| Crystal | Symmetry | Case | Theory | Remark | Result | observed |
|---|---|---|---|---|---|---|
| MgZnSSe | Cm | Cu substituting for Zn (site 1 of 3), 1 in 9 | r2SCAN0 | - | calculated maximum bandgap in the neighbourhood of the Fermi energy 2.019 eV; total spin moment ms of the cell 1 μ_B; largest local magnetic moment (spin contribution) 0.531 μ_B | - |
| HZn₂BO₄ | P2₁, #4 | Cu_Zn (site 2 of 2), 1 in 8 | HSE06 | - | calculated maximum bandgap in the neighbourhood of the Fermi energy 3.547 eV; calculated highest occupied to lowest unoccupied eigenvalue gap 3.547 eV; total spin moment ms of the cell 1 μ_B; largest local magnetic moment (spin contribution) 0.789 μ_B | undoped HZn2BO4 (P21): band gap 5.33 eV (powder, 295 K, diffuse reflectance) |
| CuAlTe2 | I-42d | Ge substituting for Te, 25% Ge | r2SCAN | - | calculated maximum bandgap in the neighbourhood of the Fermi energy 0.807 eV; calculated highest occupied to lowest unoccupied eigenvalue gap 0.807 eV | undoped CuAlTe2 (I-42d): band gap 2.06 eV |
| orthorhombic ZrSrO₃ | Pnma, #62 | Hf_Sr, 1 in 8 | GAM | - | calculated maximum bandgap in the neighbourhood of the Fermi energy 4.120 eV; calculated highest occupied to lowest unoccupied eigenvalue gap 0.000 eV | - |
| SnGe4SSe4 | Cm | - | HISS | - | calculated maximum bandgap in the neighbourhood of the Fermi energy 0.440 eV; calculated highest occupied to lowest unoccupied eigenvalue gap 0.440 eV | - |
| Ga₂Na₂GeSe₆ | Fdd2, #43 | - | r2SCAN+rVV10 | - | calculated maximum bandgap in the neighbourhood of the Fermi energy 2.327 eV; calculated highest occupied to lowest unoccupied eigenvalue gap 2.327 eV | - |
| SrCaSiO4 | P21/m | neutral Si vacancy, 28-atom cell | HSE06 | - | calculated maximum bandgap in the neighbourhood of the Fermi energy 4.744 eV; calculated highest occupied to lowest unoccupied eigenvalue gap 4.744 eV | - |
| Ga₂Sr₃P₄ | C2/c, #15 | In_Ga, 1 in 8 | r2SCAN | - | calculated maximum bandgap in the neighbourhood of the Fermi energy 1.429 eV; calculated highest occupied to lowest unoccupied eigenvalue gap 1.429 eV | - |
| CuAg₂AsS₄ | I4̄, #82 | Ca_Ag (site 1 of 2), 1 in 10 | r2SCAN+D3(BJ)-ATM | - | calculated maximum bandgap in the neighbourhood of the Fermi energy 0.468 eV; calculated highest occupied to lowest unoccupied eigenvalue gap 0.000 eV | - |
| Ta₂MgO₆ | P4₂/mnm, #136 | - | DSH | - | calculated maximum bandgap in the neighbourhood of the Fermi energy 5.323 eV; calculated highest occupied to lowest unoccupied eigenvalue gap 5.323 eV | optical gap 4.28 eV (at an unstated temperature, from the absorption edge in transmission, on a single crystal) |
| CoNaK₂N₆O₁₂ | Fm3̄, #202 | neutral Hᵢ, 44-atom cell | PBEsol | doubtful: the cell isn't fully relaxed | calculated maximum bandgap in the neighbourhood of the Fermi energy 1.529 eV; calculated highest occupied to lowest unoccupied eigenvalue gap 0.782 eV | - |
| Al₂CaB₂O₇ | R32, #155 | Ge_Al, 1 in 8 | r2SCAN | doubtful: the cell isn't fully relaxed | calculated maximum bandgap in the neighbourhood of the Fermi energy 3.608 eV; calculated highest occupied to lowest unoccupied eigenvalue gap 0.736 eV | - |